{"formula": "V5S4", "sg": "No. 87", "xc": "r2SCAN", "calculated band gap [eV]": 0.00}
{"formula": "Au2CoSn", "sg": "P4/mmm", "xc": "r2SCAN", "density of states within about 0.2 eV of the Fermi level [states/eV per atom]": 0.859, "mean Fermi velocity [10⁵ m/s]": 3.569, "spin polarisation near the Fermi level [%]": -66.74, "largest spin moment on one atom [μB]": 1.974}
{"formula": "Ba6SbP5", "sg": "No. 157", "xc": "PBEsol", "mean electron mass [electron masses]": 0.34}
{"formula": "ZrPb2O2Se2", "sg": "No. 139", "case": "+3% uniaxial strain along [110]", "xc": "optB88-vdW", "hole mass (harmonic mean over directions) [m_e]": 0.278}
{"formula": "Al4Pd5Y", "sg": "No. 123", "case": "+0.75% uniaxial strain along [100]", "xc": "HSE06", "volume [Å³ per atom]": 15.5}
{"formula": "V4Ag3CuO12", "sg": "No. 71", "case": "+3% biaxial strain in the (001) plane", "xc": "PBEsol", "lattice constant a [Å]": 7.559, "lattice constant b [Å]": 7.559, "lattice constant c [Å]": 7.216, "density [g/cm³]": 6.307, "mean distance to the nearest neighbour [Å]": 1.987, "shortest distance from Cu to its first shell of neighbours [Å]": 2.039}
{"formula": "C16H48Ge4Tl2P2", "sg": "P-1", "xc": "HSE06+D3", "mean electron mass [electron masses]": 0.54}
{"formula": "La4PdAg3", "sg": "Pmm2", "case": "-1.5% biaxial strain in the (001) plane", "xc": "SevenNet-l3i5 (machine-learned potential)", "volume [Å³ per atom]": 28.0}
{"formula": "SnCoMnTi", "sg": "No. 216", "xc": "PET-OMat-S (machine-learned potential)", "energy of formation [eV per atom]": -0.27}
{"formula": "Cd4SSe3", "sg": "No. 156", "xc": "PBEsol", "shear modulus (Hill average) [GPa]": 15.23, "Young's modulus (Hill average) [GPa]": 41.77, "elastic constant C11 [GPa]": 75.48, "elastic constant C12 [GPa]": 46.20, "elastic constant C13 [GPa]": 39.63}
{"formula": "SnHfTe4", "sg": "No. 164", "case": "at 4 GPa", "xc": "HSE06+D3(BJ)", "density of states within about 0.4 eV of the Fermi level [states/eV per atom]": 0.230}
{"formula": "Hf5Al4", "sg": "P63/mcm", "xc": "HSE06", "energy of formation [eV per atom]": -0.37}
{"formula": "ZrSrSe3", "sg": "No. 62", "case": "+0.5% uniaxial strain along [001]", "xc": "r2SCAN", "mean electron mass [electron masses]": 0.57}
{"formula": "Ge2SeTe", "case": "sheet, +3% uniaxial strain along a shortest lattice vector", "xc": "MS0", "calculated smallest direct gap [eV]": 0.893}
{"formula": "C5H4O3", "sg": "No. 14", "case": "at 6 GPa", "xc": "HSE06+D3", "mean electron mass [electron masses]": 2.10}
{"formula": "CuMn4Te8", "sg": "No. 216", "xc": "PET-OMat-S (machine-learned potential)", "shear modulus (Hill average) [GPa]": 14.23, "Young's modulus (Hill average) [GPa]": 37.29, "elastic constant C11 [GPa]": 51.76, "elastic constant C12 [GPa]": 23.27, "elastic constant C44 [GPa]": 14.22, "Poisson's ratio (Hill average)": 0.310}
{"formula": "ZnTe", "sg": "No. 194", "case": "at 4 GPa", "xc": "r2SCAN", "volume [Å³ per atom]": 26.8, "measured": "ZnTe (F-43m) at ambient pressure: volume = 28.22 Å³/atom (diffraction)"}
{"formula": "α-O", "sg": "C2/m", "case": "at 1.5 GPa", "xc": "rVV10", "remark": "doubtful", "hole mass (harmonic mean over directions) [m_e]": 3.677}
{"formula": "ZnPbSSe", "sg": "No. 160", "case": "at 0.5 GPa", "xc": "r2SCAN+rVV10", "mean electron mass [electron masses]": 0.66}
{"formula": "Pt3Co", "sg": "No. 65", "xc": "r2SCAN", "density of states within about 0.2 eV of the Fermi level [states/eV per atom]": 0.694, "mean Fermi velocity [10⁵ m/s]": 4.824, "spin polarisation near the Fermi level [%]": -13.78, "shear modulus (Hill average) [GPa]": 100.3, "Young's modulus (Hill average) [GPa]": 264.6, "largest spin moment on one atom [μB]": 2.264, "measured": "Pt3Co (L1_2 ordered, Pm-3m): ordered moment = 1.64 μB (for Co, bulk, chemically ordered, polarized neutron scattering)"}
{"formula": "YPd2Al3", "sg": "P6/mmm", "xc": "r2SCAN-L", "volume [Å³ per atom]": 17.5}
{"formula": "Na2CsSb", "sg": "No. 225", "xc": "HSE06", "energy of formation [eV per atom]": -0.43}
{"formula": "Ca4N2BrI", "sg": "R-3m", "xc": "MGGAC", "remark": "doubtful", "hole mass (harmonic mean over directions) [m_e]": 1.147}
{"formula": "MnNi6Mg", "sg": "P-6m2", "xc": "PET-OMat-S (machine-learned potential)", "elastic constant C44 [GPa]": 57.53, "Poisson's ratio (Hill average)": 0.298, "longitudinal speed of sound in a polycrystal [km/s]": 5.550, "transverse speed of sound in a polycrystal [km/s]": 2.977, "elastic Debye temperature [K]": 437.0}